Computed values

| formula | space group | case | theory | volume [Å³/atom] | measured |
|---|---|---|---|---|---|
| Ni3S4 | Fd-3m | - | GGA-PBE | 15.0 | volume 16.05 Å³/atom (diffraction) |
| Lu2Sc2Si3 | P-6m2 | - | PET-OMAD-S (machine-learned potential) | 24.7 | - |
| calcite-type AlBO3 | R-3c | - | GGA-PBE | 8.1 | volume 7.91 Å³/atom (diffraction) |
| MgTa2O6 | P42/mnm | +1.6% uniaxial strain along [001] | GGA-PBEsol | 11.5 | unstrained MgTa2O6 (P42/mnm): volume 11.38 Å³/atom (diffraction) |